First-principles data

* orthorhombic CdGePSb [I212121]: r2SCAN volume 26.8 Å^3/atom
* tetragonal FeIr6Cu [P4/mmm], -2.4% uniaxial strain along [110]: rVV10 volume 14.2 Å^3/atom
* Mg2Pb2SSe3 [P3m1]: HSE06 volume 31.2 Å^3/atom
* monoclinic Sc4PbAsTe2 [P2/m]: HSE06 volume 24.3 Å^3/atom
* cubic CaSiO3 perovskite, -1.5% biaxial strain in the (001) plane: AM05 volume 9.0 Å^3/atom [observed: unstrained CaSiO3 (P-1): volume = 13.23 Å³/atom (diffraction)]
* orthorhombic Ag2S [Cmcm]: r2SCAN volume 20.4 Å^3/atom [observed: Ag2S (P21/c): volume = 18.93 Å³/atom (diffraction)]
* tetragonal Ir8Ga [I4/mmm]: PBEsol volume 14.1 Å^3/atom
* rock-salt MgS: vdW-DF3-opt2 volume 17.6 Å^3/atom [observed: volume = 17.61 Å³/atom (diffraction)]
* tetragonal Pd2Pt2Al [I4/mmm], +2% uniaxial strain along [100]: EAM (force field) volume 15.2 Å^3/atom
* tetragonal ZrTl2Ga [I4/mmm]: PBEsol volume 21.2 Å^3/atom
* Y4HfNi5 [P4/mmm]: r2SCAN volume 18.4 Å^3/atom
* Sc5AsO4 [Immm]: r2SCAN volume 13.0 Å^3/atom
* orthorhombic IrPb [Cmcm]: PBEsol volume 20.7 Å^3/atom [observed: IrPb (P63/mmc): volume = 19.21 Å³/atom (diffraction)]
* hexagonal Sc2TiO [P63/mmc]: PBEsol volume 15.5 Å^3/atom
* cubic TaW2Cu [Fm-3m]: OFR2 volume 15.3 Å^3/atom
* orthorhombic MgMn3SeTe3 [Amm2]: HSE06 (remark: not the ground state) volume 31.4 Å^3/atom
* cubic Sc4PbTe3 [Pm-3m]: GAM volume 26.7 Å^3/atom
* γ-MgH2 [Pbcn]: r2SCAN volume 9.8 Å^3/atom [observed: MgH2 (P42/mnm): volume = 10.27 Å³/atom (diffraction)]
* tetragonal CuAlTe2 [I-42d], +3% biaxial strain in the (001) plane: PBEsol volume 27.5 Å^3/atom
* LaY2RhPd2Ge3 [Amm2]: r2SCAN volume 19.9 Å^3/atom
* monoclinic MoSe2 [C2/m], +2.25% biaxial strain in the (100) plane: LDA volume 19.9 Å^3/atom
* orthorhombic TiAl2 [Pmmn], +0.75% biaxial strain in the (001) plane: PBEsol volume 16.4 Å^3/atom [observed: unstrained TiAl2 (Cmmm): volume = 16.09 Å³/atom (diffraction)]
* tetragonal InGaAsSb [P4/mmm], at 1 GPa: r2SCAN+rVV10 volume 23.0 Å^3/atom
* hexagonal Ba2PdNiSb2 [P-6m2]: HSE06 volume 29.3 Å^3/atom